First-principles data

When Hg2SnSe4 (space group I-4) is calculated with HSE06 hybrid DFT, the calculated band gap is 1.0 eV.
We ran r2SCAN meta-GGA on Y2NbBe4S (space group R-3m) and found that its calculated band gap is 0.0 eV.
When Mn5SbTe8 (space group P3m1) is calculated with r2SCAN+rVV10, the calculated band gap is 0.4 eV.
When RbIO3 (space group R3m) is calculated with DD-r2SCANH with spin-orbit coupling, the calculated band gap is 4.7 eV. Measurements on it find an optical gap of 4.0 eV (at an unstated temperature).
We ran r2SCAN meta-GGA on SrSi (space group Pnma) and found that its calculated band gap is 0.0 eV.
We ran HSE06 hybrid DFT on Li2AlO2F (space group P-3m1) and found that its calculated band gap is 8.7 eV.
We ran r2SCAN+U+rVV10 on Tl3Ni2MnCl9 (space group R3m) and found that its calculated band gap is 2.8 eV.
When PN2H (space group P2_12_12_1) is calculated with r2SCAN meta-GGA, the calculated band gap is 5.4 eV.